First-principles data

Cd$_4$HgS$_2$Te$_3$ in #160 by PET-OMAD-S (machine-learned potential) => Hill-averaged shear modulus G$_H$ 13.68 GPa, Young's modulus E in the Hill approximation 37.30 GPa, elastic stiffness c11 68.33 GPa, elastic stiffness c12 34.99 GPa, elastic stiffness c13 32.00 GPa, elastic stiffness c33 75.64 GPa
Cd2LaPt in Cmcm by PET-MAD-S 1.6 (machine-learned potential) => Hill-averaged shear modulus G$_H$ 21.92 GPa, Young's modulus E in the Hill approximation 59.63 GPa, ν$_{VRH}$ 0.360, longitudinal sound speed in the polycrystalline material 3.163 km/s, shear sound speed (polycrystalline) 1.480 km/s, elastic Debye temperature θ$_D$ 174.0 K
Nb4Zn3 in P6/mmm by PBEsol => Hill-averaged shear modulus G$_H$ 98.02 GPa, Young's modulus E in the Hill approximation 247.1 GPa, elastic stiffness c11 316.4 GPa, elastic stiffness c12 90.49 GPa, elastic stiffness c13 105.5 GPa, elastic stiffness c33 312.5 GPa
Ba$_4$AsTe$_2$Br in #139, using the Ba$_4$SbTe$_2$Br cell parameters by PET-OMAD-S+D3(BJ) (machine-learned potential) => Hill-averaged shear modulus G$_H$ 17.37 GPa, Young's modulus E in the Hill approximation 43.08 GPa, elastic stiffness c11 73.57 GPa, elastic stiffness c12 5.06 GPa, elastic stiffness c13 6.76 GPa, elastic stiffness c33 64.39 GPa
AlKFr$_2$Cl$_6$ in #225 by PET-MAD-S 1.6 (machine-learned potential) => Hill-averaged shear modulus G$_H$ 11.79 GPa, Young's modulus E in the Hill approximation 30.17 GPa, elastic stiffness c11 46.97 GPa, elastic stiffness c12 10.73 GPa, elastic stiffness c44 8.78 GPa, ν$_{VRH}$ 0.280
Mo12IrPt3 in Fm-3 by SevenNet-0 (machine-learned potential) => Hill-averaged shear modulus G$_H$ 62.51 GPa, Young's modulus E in the Hill approximation 174.4 GPa, elastic stiffness c11 482.9 GPa, elastic stiffness c12 174.9 GPa, elastic stiffness c44 30.61 GPa, ν$_{VRH}$ 0.395
Bi$_3$Te$_2$S$_2$ in #12 by PET-MAD-S 1.6 (machine-learned potential) (remark: doubtful: it relaxed to a cell whose proportions differ from the given one's by over 8%) => Hill-averaged shear modulus G$_H$ 8.47 GPa, Young's modulus E in the Hill approximation 23.01 GPa, ν$_{VRH}$ 0.358, longitudinal sound speed in the polycrystalline material 2.393 km/s, shear sound speed (polycrystalline) 1.127 km/s, elastic Debye temperature θ$_D$ 117.0 K
ordered In$_{0.8}$Ga$_{0.2}$As in #82, using the In$_4$GaP$_5$ cell parameters by PET-OMat-S (machine-learned potential) => Hill-averaged shear modulus G$_H$ 24.61 GPa, Young's modulus E in the Hill approximation 67.41 GPa, elastic stiffness c11 113.0 GPa, elastic stiffness c12 69.58 GPa, elastic stiffness c13 76.11 GPa, elastic stiffness c33 105.4 GPa
V$_2$Ti$_4$W$_2$Ta in #12 by MACE-MPA-0 (machine-learned potential) => Hill-averaged shear modulus G$_H$ 43.03 GPa, Young's modulus E in the Hill approximation 117.0 GPa, ν$_{VRH}$ 0.360, longitudinal sound speed in the polycrystalline material 4.508 km/s, shear sound speed (polycrystalline) 2.110 km/s, elastic Debye temperature θ$_D$ 280.2 K
InZnSbSe in #160 by SevenNet-l3i5 (machine-learned potential) => Hill-averaged shear modulus G$_H$ 14.94 GPa, Young's modulus E in the Hill approximation 40.00 GPa, elastic stiffness c11 58.97 GPa, elastic stiffness c12 30.10 GPa, elastic stiffness c13 30.10 GPa, elastic stiffness c33 74.97 GPa
Cd$_3$Cr in #221 by MACE-MPA-0 (machine-learned potential) (remark: not the ground state) => Hill-averaged shear modulus G$_H$ 23.48 GPa, Young's modulus E in the Hill approximation 62.42 GPa, elastic stiffness c11 82.26 GPa, elastic stiffness c12 50.11 GPa, elastic stiffness c44 30.28 GPa, ν$_{VRH}$ 0.329
ordered Hf$_{0.75}$Ti$_{0.25}$Fe in #123 by SevenNet-l3i5 (machine-learned potential) => Hill-averaged shear modulus G$_H$ 40.64 GPa, Young's modulus E in the Hill approximation 113.5 GPa, elastic stiffness c11 268.4 GPa, elastic stiffness c12 124.6 GPa, elastic stiffness c13 142.9 GPa, elastic stiffness c33 301.5 GPa
C$_3$H$_9$Br$_2$IO in #15 by MACE-MPA-0 (machine-learned potential) => Hill-averaged shear modulus G$_H$ 2.51 GPa, Young's modulus E in the Hill approximation 6.95 GPa, ν$_{VRH}$ 0.385, longitudinal sound speed in the polycrystalline material 2.477 km/s, shear sound speed (polycrystalline) 1.070 km/s, elastic Debye temperature θ$_D$ 141.4 K
BiNa$_2$K in #59 by PET-MAD-S 1.6 (machine-learned potential) => Hill-averaged shear modulus G$_H$ 8.79 GPa, Young's modulus E in the Hill approximation 21.37 GPa, ν$_{VRH}$ 0.216, longitudinal sound speed in the polycrystalline material 2.645 km/s, shear sound speed (polycrystalline) 1.592 km/s, elastic Debye temperature θ$_D$ 159.9 K
AgPd$_2$Ba$_2$ in #15 by MACE-MPA-0 (machine-learned potential) => Hill-averaged shear modulus G$_H$ 15.51 GPa, Young's modulus E in the Hill approximation 41.28 GPa, ν$_{VRH}$ 0.331, longitudinal sound speed in the polycrystalline material 2.939 km/s, shear sound speed (polycrystalline) 1.478 km/s, elastic Debye temperature θ$_D$ 162.8 K
Lu2NiGa in P4/mmm by MACE-MPA-0 (machine-learned potential) => Hill-averaged shear modulus G$_H$ 37.88 GPa, Young's modulus E in the Hill approximation 98.91 GPa, elastic stiffness c11 135.3 GPa, elastic stiffness c12 53.63 GPa, elastic stiffness c13 68.30 GPa, elastic stiffness c33 112.5 GPa
InHf$_3$ in #194 by MACE-MPA-0 (machine-learned potential) => Hill-averaged shear modulus G$_H$ 44.33 GPa, Young's modulus E in the Hill approximation 117.5 GPa, elastic stiffness c11 170.7 GPa, elastic stiffness c12 107.0 GPa, elastic stiffness c13 66.97 GPa, elastic stiffness c33 185.4 GPa
NaYBaSe$_3$ in #63 by MACE-MPA-0 (machine-learned potential) => Hill-averaged shear modulus G$_H$ 18.70 GPa, Young's modulus E in the Hill approximation 48.26 GPa, ν$_{VRH}$ 0.290, longitudinal sound speed in the polycrystalline material 3.682 km/s, shear sound speed (polycrystalline) 2.001 km/s, elastic Debye temperature θ$_D$ 216.8 K
AlNi$_2$Cr in #225 by PBEsol (remark: doubtful: the cell is unstable against strain in DFT) => Hill-averaged shear modulus G$_H$ 56.27 GPa, Young's modulus E in the Hill approximation 153.1 GPa, elastic stiffness c11 199.7 GPa, elastic stiffness c12 174.8 GPa, elastic stiffness c44 133.8 GPa, ν$_{VRH}$ 0.361
Hg2GeSiP4 in I-4 by PET-OMAD-S+D3(BJ) (machine-learned potential) => Hill-averaged shear modulus G$_H$ 37.04 GPa, Young's modulus E in the Hill approximation 97.22 GPa, elastic stiffness c11 122.1 GPa, elastic stiffness c12 69.24 GPa, elastic stiffness c13 71.09 GPa, elastic stiffness c33 110.4 GPa
BaCaMn4Sb4 in Pm by PET-OMat-S (machine-learned potential) (remark: doubtful: it relaxed to a cell whose proportions differ from the given one's by over 8%) => Hill-averaged shear modulus G$_H$ 23.12 GPa, Young's modulus E in the Hill approximation 58.16 GPa, ν$_{VRH}$ 0.258, longitudinal sound speed in the polycrystalline material 3.442 km/s, shear sound speed (polycrystalline) 1.966 km/s, elastic Debye temperature θ$_D$ 223.8 K
Zn$_3$Cd$_3$SSe$_5$ in #8 by MACE-MPA-0 (machine-learned potential) => Hill-averaged shear modulus G$_H$ 18.78 GPa, Young's modulus E in the Hill approximation 49.99 GPa, ν$_{VRH}$ 0.331, longitudinal sound speed in the polycrystalline material 3.830 km/s, shear sound speed (polycrystalline) 1.926 km/s, elastic Debye temperature θ$_D$ 216.4 K
Gd2S3-type Sc$_2$O$_3$ by PBEsol => Hill-averaged shear modulus G$_H$ 81.70 GPa, Young's modulus E in the Hill approximation 214.0 GPa, ν$_{VRH}$ 0.309, longitudinal sound speed in the polycrystalline material 8.116 km/s, shear sound speed (polycrystalline) 4.263 km/s; vs experiment: Sc2O3 (Ia-3): shear modulus = 90.52 GPa (sonic resonance), Young's modulus = 225 GPa (ceramic), Poisson's ratio = 0.288 (polycrystal, 99.8% dense, ultrasonic pulse-echo), longitudinal speed of sound = 8.8 km/s (at room temperature, by ultrasonic pulse-echo, on a polycrystal), transverse speed of sound = 4.801 km/s (polycrystal, 99.8% dense, ultrasonic pulse-echo)
Rb2Sn3Te5 in C2/m by PBEsol => Hill-averaged shear modulus G$_H$ 7.83 GPa, Young's modulus E in the Hill approximation 20.35 GPa, ν$_{VRH}$ 0.300, longitudinal sound speed in the polycrystalline material 2.311 km/s, shear sound speed (polycrystalline) 1.236 km/s, elastic Debye temperature θ$_D$ 122.5 K
SbB$_3$N$_2$P$_2$ in #156 by MACE-MPA-0 (machine-learned potential) (remark: doubtful: it relaxed to a cell whose proportions differ from the given one's by over 8%) => Hill-averaged shear modulus G$_H$ 25.41 GPa, Young's modulus E in the Hill approximation 68.46 GPa, elastic stiffness c11 178.8 GPa, elastic stiffness c12 71.85 GPa, elastic stiffness c13 30.42 GPa, elastic stiffness c33 95.89 GPa
Ag2MgZrSeS3 in Pm by PET-MAD-S 1.6 (machine-learned potential) => Hill-averaged shear modulus G$_H$ 17.04 GPa, Young's modulus E in the Hill approximation 46.70 GPa, ν$_{VRH}$ 0.371, longitudinal sound speed in the polycrystalline material 4.120 km/s, shear sound speed (polycrystalline) 1.868 km/s, elastic Debye temperature θ$_D$ 225.4 K
SrLuAgSSe2 in Cmcm by SevenNet-0 (machine-learned potential) => Hill-averaged shear modulus G$_H$ 20.41 GPa, Young's modulus E in the Hill approximation 54.09 GPa, ν$_{VRH}$ 0.325, longitudinal sound speed in the polycrystalline material 3.516 km/s, shear sound speed (polycrystalline) 1.789 km/s, elastic Debye temperature θ$_D$ 206.0 K
CoIr$_2$Sc in #123 by SevenNet-l3i5 (machine-learned potential) => Hill-averaged shear modulus G$_H$ 70.38 GPa, Young's modulus E in the Hill approximation 190.2 GPa, elastic stiffness c11 281.8 GPa, elastic stiffness c12 154.8 GPa, elastic stiffness c13 197.7 GPa, elastic stiffness c33 252.0 GPa
ScCd$_2$CuTe$_4$ in #40 by PET-OMAD-S (machine-learned potential) => Hill-averaged shear modulus G$_H$ 11.97 GPa, Young's modulus E in the Hill approximation 33.01 GPa, highest Γ-point phonon frequency of the simulation cell 243.4 1/cm, total energy with respect to the I-42m-ordered phase 4.773 meV atom⁻¹, ν$_{VRH}$ 0.379, longitudinal sound speed in the polycrystalline material 3.336 km/s
Bi$_2$PbCa$_4$O$_2$ in #25 by SevenNet-0+D3(BJ) (machine-learned potential) => Hill-averaged shear modulus G$_H$ 16.95 GPa, Young's modulus E in the Hill approximation 45.82 GPa, ν$_{VRH}$ 0.352, longitudinal sound speed in the polycrystalline material 3.465 km/s, shear sound speed (polycrystalline) 1.657 km/s, elastic Debye temperature θ$_D$ 191.2 K
rock-salt ZrN in Fm-3m by CHGNet 0.3.0 (machine-learned potential) => Hill-averaged shear modulus G$_H$ 48.02 GPa, Young's modulus E in the Hill approximation 134.3 GPa, elastic stiffness c11 289.9 GPa, elastic stiffness c12 185.1 GPa, elastic stiffness c44 45.30 GPa, ν$_{VRH}$ 0.398; vs experiment: shear modulus = 160 GPa, Young's modulus = 510 GPa (fcc), C11 = 471 GPa (295 K, neutron scattering), C12 = 88 GPa (295 K, neutron scattering), C44 = 138 GPa (rock salt), Poisson's ratio = 0.22 (sound velocity)
InSbSe2 in R-3m by PBEsol => Hill-averaged shear modulus G$_H$ 22.36 GPa, Young's modulus E in the Hill approximation 57.77 GPa, elastic stiffness c11 81.24 GPa, elastic stiffness c12 27.02 GPa, elastic stiffness c13 38.24 GPa, elastic stiffness c33 51.85 GPa